DFT results

Hf3FeCo2Pt6 (space group C2/m)
functional: PBEsol
remark: doubtful: it relaxed to a cell whose proportions differ from the given one's by over 8%
bulk modulus B: 237 GPa

Zr2NaKO6 (space group Cm, No. 8)
functional: r2SCAN
ΔEf: -2.71 eV atom⁻¹

Mn2CoSn (space group F-43m)
functional: MS-PBEl
DOS within ~0.2 eV of EF: 0.650 states/eV per atom
average Fermi velocity: 3.344 10⁵ m/s

IrV4 (space group C2/m, No. 12)
functional: r2SCAN
DOS within ~0.2 eV of EF: 0.652 states/eV per atom

AuCo4Lu (space group F-43m, No. 216)
functional: PBEsol
spin polarization near EF: -81.26 %
shear modulus (VRH average): 72.15 GPa
Hill-averaged Young's modulus: 190.9 GPa
single-crystal elastic constant C11: 267.2 GPa
single-crystal elastic constant C12: 136.3 GPa
single-crystal elastic constant C44: 76.99 GPa

WC-type niobium nitride (space group P-6m2, No. 187), at 2.5 GPa
functional: TM
V/N: 10.7 Å3/atom
observed: NbN (P-6m2) at ambient pressure: volume 10.44 Å³/atom (diffraction)

In3SbP2As2 (space group Amm2, No. 38), on the lattice of In3GaP2As2
functional: r2SCAN+D4
DOS within ~0.2 eV of EF: 0.234 states/eV per atom

InGeAlTe3 (space group P3m1, No. 156)
functional: LDA
remark: doubtful: it includes the strain energy of another functional's geometry
ΔEf: -0.20 eV atom⁻¹